First-principles data

orthorhombic SmTbMn₂O₆ [Pmc2₁]
functional: r2SCAN+U+rVV10
remark: 4f moments left out
max. atomic moment: 3.34 μB
volume magnetization μ_0M: 0.81 T
energy gain of the FM state over the most stable alternative spin configuration: 4 meV per magnetic atom

trigonal ZnNi₂F₆ [P3̄1m], element: F, temperature: 800, vacancies: 2
functional: PET-OMat, by classical dynamics
Arrhenius activation energy of fluorine diffusivity with 2% of fluorine sites unoccupied from MD simulations using a foundation potential: 0.57 eV

monoclinic Cu₃InSnSe₅ [Cm]
functional: HSE06 hybrid DFT
theoretical VBM–CBM gap: 0.00 eV

hexagonal Zr₂Al [P6̄m2]
functional: r2SCAN meta-GGA
mean atomic volume: 21.6 Å^3/atom

rhombohedral PbMn₂O₃(CO₃) [R3]
functional: r2SCAN+rVV10
formation energy: -1.73 eV per atom

orthorhombic CdTeO₃ [Aem2]
functional: r2SCAN+rVV10
mean atomic volume: 14.1 Å^3/atom
measured: CdTeO3 (Pnma): volume = 14.95 Å³/atom (293 K, diffraction)

YSbSi2Se6 [R3]
functional: rev-vdW-DF2
D_calc: 4.63 g/cm3

triclinic (POBr₃)₂(Br₂) [P1̄]
functional: r2SCAN+D4
formation energy: -0.69 eV per atom

orthorhombic Cs₂AgAu [Amm2]
functional: GGA-PBE
D_calc: 5.37 g/cm3
E_hull (compound itself excluded from the hull): -2 meV atom⁻¹
cohesive energy E_c: 1.91 eV per atom
DOS at the Fermi level: 0.06 per eV per atom

orthorhombic MnGa₂N₃ [Imm2]
functional: r2SCAN meta-GGA
max. atomic moment: 3.27 μB
volume magnetization μ_0M: 0.67 T
magnitude of the spin polarization at the Fermi level: 100 %
energy gain of the FM state over the most stable alternative spin configuration: 22 meV per magnetic atom

cubic KBiS₂ [Fd3̄m]
functional: r2SCAN meta-GGA
D_calc: 4.80 g/cm3
E_hull (compound itself excluded from the hull): 20 meV atom⁻¹
cohesive energy E_c: 3.17 eV per atom

MgO [Fm-3m]
functional: r2SCANh
net magnetization: 0.00 μ_B/atom

low-cristobalite AlPO₄ [C222₁]
functional: r2SCAN meta-GGA
D_calc: 2.30 g/cm3
E_hull (compound itself excluded from the hull): 7 meV atom⁻¹
cohesive energy E_c: 5.91 eV per atom
measured: density = 2.28 g/cm³ (orthorhombic (pseudotetragonal), calculated from X-ray cell)

YSc6NCl12 [R-3]
functional: r2SCAN+rVV10
net magnetization: 0.00 μ_B/atom

monoclinic TbNiPtGe [P2₁/c], spin-restricted
functional: GGA-PBE
bulk modulus B: 123 GPa

orthorhombic TmNiSi₂ [Cmcm]
functional: GGA-PBE
remark: 4f moments left out
net magnetization: 0.00 μ_B/atom

Eu2IBrF2 [P21/m]
functional: r2SCAN+rVV10
mean atomic volume: 23.3 Å^3/atom

HfVF6 [R-3]
functional: r2SCAN meta-GGA
bulk modulus B: 7 GPa

AuBe [P213]
functional: GGA-PBE
shear modulus: 44.6 GPa
Young's modulus (Y): 122 GPa

monoclinic CaMn₃V₄O₁₂ [C2/m]
functional: r2SCAN+U
max. atomic moment: 3.78 μB
volume magnetization μ_0M: 1.09 T
magnitude of the spin polarization at the Fermi level: 100 %
energy gain of the FM state over the most stable alternative spin configuration: 17 meV per magnetic atom

cubic CeTh₇ [Fm3̄m]
functional: r2SCAN meta-GGA
net magnetization: 0.08 μ_B/atom

tetragonal NaPb₃ [I4/mmm]
functional: r2SCAN meta-GGA
mean atomic volume: 29.4 Å^3/atom
measured: NaPb3 (Pm-3m): volume = 29.13 Å³/atom (diffraction)

rhombohedral RbMn₃AlO₈ [R3̄m]
functional: r2SCAN+rVV10
shear modulus: 37 GPa
Young's modulus (Y): 94 GPa

monoclinic MgNiSi₂O₆ [C2/c]
functional: r2SCAN+U
net magnetization: 0.00 μ_B/atom

trigonal Tl₂Cd₃(CN₂)₄ [P3̄m1]
functional: r2SCAN+rVV10
D_calc: 5.87 g/cm3
E_hull (compound itself excluded from the hull): 37 meV atom⁻¹
cohesive energy E_c: 4.59 eV per atom

orthorhombic LiBO₂ [Aem2]
functional: DD-r2SCANH
theoretical VBM–CBM gap: 10.00 eV
measured: LiBO2 (P21/c): optical gap = 7.56 eV (vacuum-UV transmission cutoff)

tetragonal MgNb₂Si₂ [P4/mbm], spin-restricted
functional: r2SCAN meta-GGA
shear modulus: 92 GPa
Young's modulus (Y): 231 GPa

monoclinic Rb₂CuNiF₆ [C2]
functional: PBE, unrelaxed
average altermagnetic spin-splitting energy at the PBE level: 0.027 eV
maximum altermagnetic spin splitting (PBE): 0.17 eV
largest PBE site magnetic moment: 1.51 μB

tetragonal CsCaSb [P4/nmm]
functional: r2SCAN meta-GGA
D_calc: 3.74 g/cm3
E_hull (compound itself excluded from the hull): -116 meV atom⁻¹
cohesive energy E_c: 2.80 eV per atom

hexagonal NaCu₄TeSe₃ [P6̄m2], spin-restricted
functional: r2SCAN meta-GGA
mean atomic volume: 20.9 Å^3/atom

orthorhombic AgIn₂VS₄ [Fddd], spin-restricted
functional: r2SCAN+rVV10
formation energy: -0.56 eV per atom

orthorhombic AlSeBr [Pca2₁]
functional: r2SCAN meta-GGA
clamped-ion permittivity ε_∞ computed with the r2SCAN functional: 4.10